First-principles data

BInSb₂ in P-4m2, #115, -2% biaxial strain in the (001) plane | PBE | lowest optical phonon frequency at Γ (imaginary shown as negative) 41.32 cm-1
ordered Ge₀.₂₅Si₀.₇₅O₂ in C2, #5, -1.2% biaxial strain in the (001) plane | SCAN | hole effective mass mh* harmonically averaged over directions 2.444 m0
CsF₅Ni₂ in Imma, #74 | PBE+U | largest single-site spin moment (m_max) 1.840 μ_B
beta-tin Si in I41/amd | PBE | volume per atom 15.4 Å^3/atom; vs measured: Si (Fd-3m): volume = 20.02 Å³/atom (298 K, diffraction)
BaCd₂P₂ in P-3m1, #164 | PBE | density 5.370 g/cm³ | average nearest-neighbor distance 2.807 angstrom | unit cell dimension a 4.457 angstrom | lattice parameter c 7.623 angstrom | average of the 4 shortest interatomic distances from the P site 2.712 angstrom; vs measured: a = 4.402 Å (powder, Guinier X-ray diffraction)
CuTlO2 in R-3m | PBE | density 9.755 g/cm³ | unit cell dimension a 3.335 angstrom
ordered CeTe₀.₅S₀.₅ in P4/mmm, #123 | PBE | ⟨vF⟩ 0.977 10⁵ m/s | largest single-site spin moment (m_max) 0.764 μ_B
AlLaSi in I4₁md, #109, +1% biaxial strain in the (001) plane | PBE | total energy per atom referenced to zero strain 1.905 meV per atom | direction-averaged in-plane stress σip (positive for tension) 1.380 GPa
GeO₇Sc₂Si in Cm, #8 | AM05 | calculated minimum vertical band gap 4.623 eV
STeTi, ultrathin sheet | r2SCAN+D3(BJ)-ATM (remark: doubtful) | E_vac − EF 5.07 eV
Li2MnF6 in P-31c, +1.5% uniaxial strain along [0001] | MACE-MPA-0 (machine-learned potential) | total energy per atom referenced to zero strain 0.470 meV per atom | uniaxial normal stress (compression negative) 0.899 GPa
SrCaF4 in Imma | LDA | total energy with respect to the R-3m-ordered phase 0.431 meV per atom
OsSnTe in Pmn2₁, #31 | HSE06@PBE | calculated minimum vertical band gap 1.243 eV
O₆SnSr₂Zr in P4/mmm, #123 | PW91 | conduction-band effective mass 0.30 m0
HfTiGe2 in Pmma | PET-OMat-S (machine-learned potential) | volume per atom 17.6 Å^3/atom
FeZnAsCl in Cm | PBE | magnetic moment per atom 0.00 Bohr magnetons per atom